Simulation summary

In the lab, LaSF (P4/nmm) shows a band gap of 2.71 eV (powder, diffuse reflectance). According to HSE06, lanthanum fluorosulfide [P63/mmc, #194] has a calculated E_g of 2.92 eV.
At the HSE06+D3(BJ) level, TeSe2 [C2/m, #12] shows a calculated smallest direct gap of 1.586 eV.
According to AM05, Sn2Zr3Sc [P-4m2, #115] has a V/N of 22.3 Å³ per atom.
According to optB88-vdW, lead diselenide [I4/mcm, #140] (-0.75% uniaxial strain parallel to [100]) has a lowest Γ-point phonon frequency excluding acoustic modes (imaginary reported as negative) of -30.04 cm^-1.
At the PBEsol level, AlPd2Y [R-3m, #166] shows a V/N of 18.3 Å³ per atom.
According to HSE06+D3(BJ), IrClBr3 [Cc, #9] has a maximum site-projected spin moment of 0.507 μB.
According to PET-MAD-S 1.6 (machine-learned potential), ordered Zn0.5Mg0.5Se0.25Te0.75 [R3m, #160] (+2% uniaxial strain parallel to [11-20]) has a V/N of 29.5 Å³ per atom.
According to DD-RSH-CAM+SOC, InLuO3 [P21/m, #11] (using the LuYO3 cell parameters) has a calculated smallest direct gap of 4.244 eV.
According to PBEsol, ordered Sc2Se2.5S0.5 [Pm, #6] has a V/N of 23.3 Å³ per atom.
According to PET-OMAD-S (machine-learned potential), Au2HgSiSSe3 [Cm] (remark: without LO-TO splitting) has a highest-frequency Γ mode without LO–TO splitting of 489 cm^-1.
At the LDA level, ZrAsSe [Immm, #71] (remark: without LO-TO splitting) shows a highest-frequency Γ mode without LO–TO splitting of 263 cm^-1.
At the r2SCAN level, Ge7Si3 [R3m] (+0.8% biaxial strain in the (11-20) plane) shows a c-axis lattice parameter of 48.83 Å, a crystallographic density D_x of 4.434 g/cm³, a ⟨d_NN⟩ of 2.416 Å, a d_min(Ge–first shell) of 2.418 Å, a longest center-to-vertex distance in the Ge coordination polyhedron of 2.474 Å and a strain perpendicular to the (11-20) plane of -0.319 %.
At the r2SCAN level, Co2NiCu3Sn6 [R-3] (at 8 GPa) (remark: without LO-TO splitting) shows a highest-frequency Γ mode without LO–TO splitting of 282 cm^-1.
According to PET-OMAD-S (machine-learned potential), InAu4Ag2 [Cm, #8] has a Hill-averaged shear modulus G_H of 26.30 GPa, a VRH Young's modulus of 73.85 GPa, a highest Γ-point phonon frequency of the simulation cell of 142.6 cm^-1, a ΔE_mix vs. C2/m Ag6In and C2/m Au6In of -35.96 meV per atom, a Voigt-Reuss-Hill Poisson ratio ν_VRH of 0.404 and a longitudinal sound velocity v_l (polycrystalline) of 3.269 km s⁻¹.
At the HSE06 level, lithium hexafluoroplumbate [P-31m, #162] shows a calculated E_g of 5.28 eV.
According to PET-OMat-S (machine-learned potential), Cr2MnMo3V6 [Cmmm, #65] (+2.4% uniaxial deformation along [010], cell otherwise fixed) has a strain energy E_s of 6.440 meV per atom and a σ_uniaxial (tensile > 0) of 6.285 GPa.